Within DFT (PBEsol), A15 trivanadium silicide (at p = 4 GPa) is found to have a V/N of 12 Å3/atom. In experiments on V3Si (Pm-3n) at ambient pressure, the volume is 13.24 Å³/atom (diffraction). Within LAK, α-iron (remark: doubtful) is found to have a V/N of 13 Å3/atom. As measured, Fe (Im-3m) has a volume of 11.64 Å³/atom (10 K, diffraction). AgIrCo2 (No. 25) was studied in MACE-MPA-0 (machine-learned potential), where its V/N equals 14 Å3/atom. L12 Ag3Au (No. 221) was studied in AM05, where its V/N equals 17 Å3/atom.